DFT results

Crystal	Symmetry	System	expt.	Theory	Remark	Result
GaPO$_4$	P3$_1$21	at 15 GPa	GaPO4 (C2221) at ambient pressure: volume 13.89 Å³/atom (diffraction)	PBE	-	atomic volume 11 Å³/atom
CuCoAl$_2$	P4/mmm	-	-	SevenNet-l3i5 (machine-learned potential)	doubtful: it relaxed to a cell whose proportions differ from the given one's by over 8%	formation energy -0.5 eV/atom
Ba$_2$RuMnBi$_4$	I$\bar{4}$m2	-	-	AM05	doubtful: it includes the strain energy of another functional's geometry	formation energy -0.1 eV/atom
CaZnFe$_4$O$_8$	R3m	-4.5% uniaxial strain along [1-100], other dimensions held	-	PBE	doubtful: the cells may differ in a second way, such as a distortion that only some of them made, so their differences needn't come from the stated change	total magnetic moment per atom 0.5 μ_B/atom
Ge$_5$SnO$_6$	-	free-standing 2D crystal	-	HSE06@PBE	-	calculated band gap 3.7 eV
Cu$_2$CoMn$_3$O$_8$	P2/c	-	-	PBE+U	-	atomic volume 11 Å³/atom
GeHf$_3$O$_8$	Pmmm	-	-	HSE06	-	calculated E$_g$^dir 3.304 eV
Ga7N3As3Sb	R3m	-	-	MACE-MPA-0 (machine-learned potential)	-	formation energy -0.1 eV/atom
IrRhCo$_2$	Cm	-1% uniaxial strain along [010]	-	WC	-	total magnetic moment per atom 0.6 μ_B/atom
trigonal Te	P3$_1$21	+1.5% uniaxial strain along [11-20]	unstrained Te (P3121): band gap 0.33 eV	PBE+D3(BJ)	doubtful: the gap is so narrow that the bands may be crossed or inverted	calculated E$_g$^dir 0.067 eV
Sr2HfZrO6	Amm2	-	-	MACE-MPA-0 (machine-learned potential)	-	atomic volume 15 Å³/atom
Mo$_2$SSe$_3$	-	free-standing 2D crystal, +2.25% biaxial strain in its plane	-	PBEsol	-	mean nearest-neighbour (NN) spacing 2.467 angstrom; thickness d from the bottommost to the topmost atom 3.326 angstrom; shortest S–neighbor distance in the first coordination shell 2.403 angstrom; d$_{max}$ from S to its first coordination shell 2.412 angstrom
CsRbSnI6	F-43m	-	-	PBE	-	compression modulus 8 GPa
CsLuTi2O6	Amm2	at 3 GPa	-	r2SCAN	-	harmonic mean of the directional hole effective masses 1.467 m_e
Fe3Co3Zn2C2	P4mm	+1% biaxial strain in the (001) plane	-	PBEsol	-	density of states within about 0.2 eV of the Fermi energy 0.758 states/eV per atom; electron spin polarization in an energy window around E$_F$ -69.61 %; largest local magnetic moment (spin contribution) 1.466 μB; E$_{strain}$ 3.436 meV atom⁻¹; half-trace of the in-plane stress tensor (compression negative) 5.134 GPa
rutile SnO$_2$	P4$_2$/mnm	+0.75% biaxial strain in the (110) plane	unstrained SnO2 (cassiterite, P42/mnm): density 6.99 g/cm³ (pure material); unstrained SnO2 (rutile (cassiterite), P42/mnm): a = 4.738 Å (ceramic, X-ray diffraction)	r2SCAN	-	lattice parameter along the a axis 4.777 angstrom; c lattice constant 3.232 angstrom; ρ$_{calc}$ 6.786 g/cm^3; mean nearest-neighbour (NN) spacing 2.068 angstrom; shortest Sn–neighbor distance in the first coordination shell 2.059 angstrom; d$_{max}$ from Sn to its first coordination shell 2.084 angstrom
In$_2$Ga$_6$Se$_5$S$_3$	P3m1	-	-	PET-OMat-S+D3(BJ) (machine-learned potential)	-	atomic volume 25 Å³/atom
gamma-Ge3N4	Fd-3m	-	highest zone-centre phonon 854 cm⁻¹ (polycrystal, Raman)	PET-MAD-S 1.6 (machine-learned potential)	without LO-TO splitting	top zone-centre optical mode 846 1/cm
LaMn$_3$Si$_2$	P6/mmm	spins alternating (0001) planes	-	PBEsol	-	ρ$_{calc}$ 6.611 g/cm^3; mean nearest-neighbour (NN) spacing 2.512 angstrom
CoAuCuIn	F$\bar{4}$3m	-	-	PET-OMat-S (machine-learned potential)	-	formation energy 0.1 eV/atom
NbGa$_3$	I4/mmm	at 10 GPa	-	PBE	without LO-TO splitting	top zone-centre optical mode 265 1/cm
In3Ga2Sb5	R3m	-2% biaxial strain in the (0001) plane	-	LDA	-	atomic volume 30 Å³/atom
Ga2SeS	P-6m2	-	-	PBE+D3(BJ)	-	atomic volume 23 Å³/atom
SrZrSi$_2$	Amm2	-0.5% biaxial strain in the (001) plane	-	PBE	doubtful: it includes the strain energy of another functional's geometry	E$_{strain}$ 2.040 meV atom⁻¹
AlB$_3$N$_4$	Imm2	at 1.5 GPa	-	GFN1-xTB (tight binding)	doubtful: it relaxed to a cell whose proportions differ from the given one's by over 8%	harmonic mean of the directional hole effective masses 1.342 m_e
Y$_2$Ni$_3$Ge$_3$Si$_2$	Ibam	-	-	PBE	-	largest local magnetic moment (spin contribution) 0.000 μB
SrPbTi$_2$O$_6$	Pmm2	-	-	WC	doubtful	harmonic mean of the directional hole effective masses 0.953 m_e
ScIn$_3$O$_6$	R3	-0.8% biaxial strain in the (0001) plane	-	PBE0	-	calculated E$_g$^dir 4.389 eV
WTa$_3$N$_2$	Imm2	-	-	r2SCAN	-	density of states within about 0.2 eV of the Fermi energy 0.369 states/eV per atom
HfTiS$_6$	-	free-standing 2D crystal	-	PBEsol	-	lattice parameter along the a axis 3.469 angstrom; b-axis lattice constant 4.979 angstrom; mean nearest-neighbour (NN) spacing 2.287 angstrom; thickness d from the bottommost to the topmost atom 5.730 angstrom
GaAlAsSb	R3m	-	-	PBE	-	lowest optical phonon frequency at Γ (imaginary shown as negative) 52.16 1/cm
Co$_4$NiSi$_{10}$	Immm	-	-	LDA	-	density of states within about 0.4 eV of the Fermi energy 0.291 states/eV per atom